When B3Al5N8 in Pm is calculated with PBEsol, the aggregate compressional wave velocity V_P is 11.18 km s⁻¹, the polycrystalline shear wave velocity is 6.316 km s⁻¹ and the elastic Debye temperature θ_D is 1018 K. When δ1-molybdenum mononitride is calculated with PBE, the elastic constant C13 is 217.5 GPa, the elastic constant C33 is 726.2 GPa and the elastic constant C44 is 117.0 GPa. We ran MACE-MPA-0 (machine-learned potential) on Ga₃PSb₂ in Imm2 and found that its lowest Γ-point phonon frequency excluding acoustic modes (imaginary reported as negative) is 60.04 cm^-1. When HfZr2VN4 in Pmm2 (spins ferromagnetic) is calculated with PBEsol, the calculated E_gap is 0.00 eV. We ran PBE on chalcopyrite magnesium silicon nitride (+3% uniaxial strain along [110]) and found that its volume per atom is 11.0 Å^3/atom. We ran r2SCAN on AgTiS₂ in R3m (on the lattice of AgZrS2) and found that its DOS within ~0.2 eV of E_F is 0.378 states/eV per atom, its average band velocity magnitude at E_F is 2.474 10⁵ m/s, its spin polarisation of the electronic states near the Fermi level is 94.08 % and its maximum local spin moment is 0.771 μ_B. When Na₂LiInF₆ in Fm3̄m is calculated with PBE, the volume per atom is 13.6 Å^3/atom. When Sn₃SSe₅ in P3m1 (-1.5% uniaxial strain along [0001]) is calculated with PBE+D3(BJ), the average transverse strain is 0.210 %. When HfTiO4 in C2/m (+1.2% biaxial strain in the (001) plane) is calculated with PBEsol (remark: doubtful), the strain energy is 3.067 meV per atom. When Ti₂Si₃C₅ in P3m1 is calculated with PBEsol (remark: doubtful), the electron effective mass is 0.90 mₑ. We ran PBE on tantalum pentoxide in Cmmm (+3% uniaxial strain along [100]) (remark: doubtful) and found that its electron effective mass is 0.41 mₑ. When Sr3ZrHf2O9 in P4/mmm (+1.5% biaxial strain in the (001) plane) is calculated with PBE0@PBE, the calculated direct gap E_g,dir is 6.313 eV. We ran PBE+D3(BJ) on AuVO₂ in R3̄m (+2.25% uniaxial strain along [0001]) and found that its calculated E_gap is 0.00 eV. When MgTi₄O₈ in R3̄m is calculated with optB88-vdW, the DOS within ~0.4 eV of E_F is 0.344 states/eV per atom. We ran PET-OMat-S+D3(BJ) (machine-learned potential) on Hg₄Se₃S in P4̄3m and found that its volume per atom is 28.6 Å^3/atom. When In₂Ga₃AlP₆ in Cm is calculated with SCAN, the calculated direct gap E_g,dir is 1.575 eV. We ran PBEsol on a two-dimensional (2D) nanosheet of GeBi₂Se₂Te₂ and found that its ionization potential is 5.00 eV. When Zr₂AlC MAX phase (-1% uniaxial strain along [0001]) is calculated with r2SCAN, the volume per atom is 17.3 Å^3/atom. When In in R-3m is calculated with PBEsol (remark: doubtful), the DOS within ~0.4 eV of E_F is 0.454 states/eV per atom. When Cu₃TeS₃Cl in R3m is calculated with r2SCAN0, the calculated direct gap E_g,dir is 2.767 eV. We ran vdW-DF-cx on Ta₃NbC₄ in Pmmm and found that its calculated E_gap is 0.00 eV. We ran PET-OMat-S (machine-learned potential) on VBC in P6̄m2 (remark: without LO-TO splitting) and found that its highest phonon wavenumber at q = 0 (without LO–TO splitting) is 1029 cm^-1. We ran PBE on Pb₂SSe in R3̄m (+3% biaxial strain in the (11-20) plane, other dimensions held) and found that its strain energy is 17.04 meV per atom and its mean biaxial stress (tension positive) is 3.017 GPa. When tetradymite-type Sb2SeTe2 in R-3m is calculated with LDA, the volume per atom is 28.7 Å^3/atom. Experiment gives Sb2SeTe2 (R-3m) a volume of 30.32 Å³/atom (302 K, diffraction).